Simulation summary

Within LDA, LaRhGa (space group C2/m) is found to have a mean density of states in a window of roughly ±0.2 eV centred on E_F of 0.621 states/eV per atom. Within rVV10, Cs2CuAgPo2 (space group P-4m2) (remark: doubtful: the gap is so narrow that the bands may be crossed or inverted) is found to have a theoretical band gap of 0.0 eV. Within PBEsol, RaAu2F6 (space group Immm) is found to have a mean density of states in a window of roughly ±0.2 eV centred on E_F of 0.178 states/eV per atom. Ta₅Pd intermetallic (space group No. 123) was studied in PBEsol, where its bulk modulus equals 214 GPa. Within r²SCAN, the cadmium platinum silicide CdPt₂Si₂ (space group No. 12) is found to have a formation energy of -0.5 eV per atom. Within PBEsol, BaPt₄Cd intermetallic (space group No. 216) is found to have a formation energy of -0.5 eV per atom. Within r²SCAN, InS (space group Pnnm) (-3% biaxial strain in the (010) plane) (remark: without LO-TO splitting) is found to have an ω_max(Γ) of 335 cm-1. Measurements on unstrained InS (Pnnm) find a highest zone-centre phonon of 317.6 cm⁻¹ (single crystal, 300 K, Raman scattering). Within PBEsol, LiNO₂ (space group No. 44) is found to have a lowest zone-center optical phonon frequency (negative if imaginary) of 130.5 cm-1. the lanthanum cadmium copper silicide La₂CdCuSi₂ (space group No. 187) was studied in WC, where its formation energy equals -0.5 eV per atom. Co₂NbV intermetallic (space group No. 123) was studied in SOGGA, where its mean density of states in a window of roughly ±0.4 eV centred on E_F equals 1.159 states/eV per atom and its enthalpy of mixing ΔH_mix from the P4/mmm end members CoV and CoNb equals 20.63 meV/atom. Within r²SCAN, Ti4Cr4C3N (space group I4mm) is found to have a mean density of states in a window of roughly ±0.4 eV centred on E_F of 0.386 states/eV per atom, a highest zone-center phonon frequency of the computed cell of 678.6 cm-1 and an enthalpy of mixing ΔH_mix from the P4/nmm end members TiCrN and TiCrC of -6.157 meV/atom. Within PBEsol, RuCoGa₂ intermetallic (space group No. 123) (cell parameters taken from RuPtGa₂) is found to have a c-axis Drude plasma frequency of 4.801 eV, an orientationally averaged ρλ figure of merit of 10.89 10⁻¹⁶ Ω m², an ab-plane ρ × λ of 10.51 10⁻¹⁶ Ω m² and a ρ_0λ along c of 11.76 10⁻¹⁶ Ω m². Within HSE06, the calcium magnesium telluride Ca₄MgTe₅ (space group No. 71) is found to have a mean atomic volume of 31 Å³/atom. omega-Fe was studied in PBEsol (remark: doubtful), where its net magnetic moment μ equals 0.5 μB per atom. In experiments on Fe (Im-3m), the saturation moment per atom is 2.22 μB (from saturation magnetisation). Within HSE06, RuGa₂Al₆ intermetallic (space group No. 189) is found to have a mean atomic volume of 16 Å³/atom. FrKI2 (space group R-3m) (+1.5% biaxial strain in the (0001) plane) was studied in PBEsol, where its elastic strain energy equals 0.813 meV/atom and its mean biaxial stress (tension positive) equals 0.169 GPa. AsB₆N₅ (space group No. 25) was studied in r²SCAN, where its mean atomic volume equals 7 Å³/atom. Within r2SCAN+SOC, the yttrium zinc silicide Y₂ZnSi (space group No. 38) is found to have a formation energy of -0.7 eV per atom. Cd₄GeO₈Sn (space group No. 12) (+1% equibiaxial strain in (010)) was studied in PBEsol (remark: without LO-TO splitting), where its ω_max(Γ) equals 606 cm-1. Tl2HfBr6 (space group C2/m) was studied in HSE06, where its theoretical direct band gap equals 4.104 eV. NbCu intermetallic (space group No. 123) (cell parameters taken from NbPt) was studied in r2SCAN+SOC, where its mean density of states in a window of roughly ±0.2 eV centred on E_F equals 0.912 states/eV per atom and its average Fermi velocity equals 4.996 10⁵ m/s. Within PBEsol, the beryllium cadmium zinc selenide BeCd₂ZnSe₄ (space group No. 160) is found to have an electron effective mass m* of 0.10 mₑ. ZrVW intermetallic (space group No. 74) was studied in BEEF-vdW, where its mean density of states in a window of roughly ±0.4 eV centred on E_F equals 1.281 states/eV per atom. Within PET-OMat-S (machine-learned potential), BeCdP₄SiSn (space group No. 82) is found to have a Voigt–Reuss–Hill shear modulus of 41.42 GPa, a Young's modulus E in the Hill approximation of 104.3 GPa, an elastic stiffness coefficient c11 of 109.3 GPa, an elastic stiffness coefficient c12 of 51.08 GPa, an elastic stiffness coefficient c13 of 53.95 GPa and an elastic stiffness coefficient c33 of 113.2 GPa. WC-type SZr (space group No. 187) (-1% equibiaxial strain in (101̄0)) was studied in HISS, where its elastic strain energy equals 3.453 meV/atom and its mean biaxial stress (tension positive) equals -3.201 GPa. Y₂NiMg intermetallic (space group No. 123) (cell parameters taken from Y₂NiZn) was studied in r²SCAN, where its phonon-limited basal-plane resistivity at room temperature equals 20.98 uOhm cm, its electron-phonon coupling parameter equals 0.340 and its electron mean free path (EMFP) at room temperature equals 6.245 nm. ordered Sn₀.₁Ge₀.₃Si₀.₆ (space group No. 160) was studied in GFN1-xTB (tight binding) (remark: without LO-TO splitting), where its ω_max(Γ) equals 473 cm-1. CSi3 (space group Pmn21) was studied in PBEsol, where its mean density of states in a window of roughly ±0.2 eV centred on E_F equals 0.110 states/eV per atom. Within OFR2, CN₃Nb₂Ti₂ (space group No. 44) (remark: doubtful: it includes the strain energy of another functional's geometry) is found to have a formation energy of -1.4 eV per atom. the rubidium indium lanthanum sulfide Rb₂InLaS₄ (space group No. 10) was studied in r²SCAN, where its ⟨d_NN⟩ (La site, 6-fold coordination) equals 2.888 angstrom. Within PBEsol, Zr2Pd (space group C2/m) (remark: doubtful: it relaxed to a cell whose proportions differ from the given one's by over 8%) is found to have a mean density of states in a window of roughly ±0.4 eV centred on E_F of 0.707 states/eV per atom and a highest zone-center phonon frequency of the computed cell of 226.1 cm-1. Sr₂PdIn₃ intermetallic (space group No. 8) was studied in PBEsol, where its formation energy equals -0.6 eV per atom.